Calculated properties

DD-RSH-CAM with spin-orbit coupling run on Zn2Cd2TeSe3 [C2, #5] finished: calculated band gap = 2.03 eV
the study of a defect (r²SCAN, against HSE06's band edges) run on AlGa7As8 [F-43m, #216], In dopant on an Al site finished: defect's formation energy in mid-gap, under the growth that favours it = 0.17 eV, defect's formation energy in mid-gap on its cheapest site, under the growth that favours it = 0.17 eV
r²SCAN, with faces that a learned potential relaxed and DFT didn't run on PtNiLa2 [Amm2, #38] finished: formation energy of a 5 nm particle, from slabs that a learned potential relaxed and DFT didn't = -0.540 eV per atom
the study of adsorption in HSE06+D4 (starting from r²SCAN's structures) run on Mo15Se19(10-14) [R-3c, #167] finished: adsorption energy of H by HSE06+D4 = 0.15 eV
r²SCAN run on CoTa3 [Pm-3n, #223] finished: magnetic moment = 0.00 μB/atom
r²SCAN run on PdMnO4 [P21/c, #14] finished: shear modulus = 117 GPa, Young's modulus = 298 GPa
r²SCAN run on Ni3CoSi4 [Pm, #6] finished: volume = 11.8 Å³/atom
r²SCAN run on MoLaBO6 [P21/c, #14] finished: volume = 12.9 Å³/atom [measured: volume = 12.84 Å³/atom (173 K, diffraction)]
HSE06+D3 run on Ga4Ba3O9 [P-1, #2] finished: calculated least direct gap = 4.82 eV, calculated band gap with spin-orbit coupling = 4.76 eV, density = 5.32 g/cm³, energy above competing phases = -17 meV/atom
r²SCAN+rVV10 run on Cd3MgSe4 [P-43m, #215], neutral Cd vacancy finished: change of the net moment by a vacancy = 0.00 μB
RPBE run on Zn5Ca [P6/mmm, #191] (remark: −0.90 eV and −1.29 eV on other faces) finished: adsorption energy of OH by RPBE = -1.65 eV
r²SCAN+rVV10 run on IrSc6Sb2 [P-62m, #189] finished: density = 5.87 g/cm³, energy above competing phases = 6 meV/atom, cohesive energy = 5.16 eV/atom, states at Fermi level = 0.57 per eV per atom
r²SCAN run on PbPt7S8O32(10-1) [P-1, #2] finished: surface energy = 0.40 J/m2
r²SCAN run on Mg23La6Sb [Fm-3m, #225] finished: bulk modulus = 40 GPa
r²SCAN+U run on V2MnO5(010) [Cmcm, #63] finished: surface energy = 0.71 J/m2
HSE06 run on HfTe4 [P21/m] finished: calculated least direct gap = 0.74 eV
r²SCAN+rVV10 run on Sn2Zn2Sb3N [C2, #5] finished: magnetic moment = 0.00 μB/atom
HSE06 with spin-orbit coupling where it matters, averaged at 300 K, over all directions run on Zn2HgTe2S [Cmc21, #36] finished: mean hole mass in HSE06 = 0.40 mₑ
HSE06+D3 run on Ga2SiSe [I-42d, #122] finished: calculated band gap = 1.81 eV
the study of adsorption in HSE06+D4 (starting from r²SCAN's structures) run on AgGeSiP3(010) [Cm, #8] (remark: at this coverage) finished: adsorption energy of H by HSE06+D4 = -0.22 eV
r²SCAN run on Ni5B2 [C2/c, #15], P interstitial defect finished: volume that one added P atom takes up = 13.0 Å³, change of the cell's net moment with one P atom added = 0.00 μB
r²SCAN+rVV10 run on In4As3P [Pmm2, #25] finished: formation energy = -0.36 eV/atom
r²SCAN run on TiGaAl2 [P4/mmm], (111) surface finished: work function = 4.38 eV
r²SCAN run on La2C3N6(21-1) [C2/c, #15] finished: surface energy = 0.52 J/m2
r²SCAN+rVV10 run on ThB12 [Fm-3m], (110) surface finished: work function = 3.54 eV
HSE06 run on In4CdSb4Se [R3m, #160] finished: magnetic moment = 0.00 μB/atom
the study of adsorption in HSE06+D4 (starting from r²SCAN+rVV10's structures) run on InAuMg2Te4(101) [I-42m, #121] finished: adsorption energy of S by HSE06+D4 = -0.06 eV
r²SCAN+rVV10 run on SnCd2SiAs4 [I-4, #82] finished: magnetic moment = 0.00 μB/atom
r²SCAN run on Co8RhGe8Te7 [P1], (100) surface finished: surface energy = 0.82 J/m2
r²SCAN run on W7Mo [R-3m], (01-12) surface finished: work function = 4.84 eV
r²SCAN run on Co5TiSc2B2 [P4/mbm, #127] finished: shear modulus = 123 GPa, Young's modulus = 300 GPa
r²SCAN+rVV10 run on GdBiSe3 [R3m] finished: bulk modulus = 34 GPa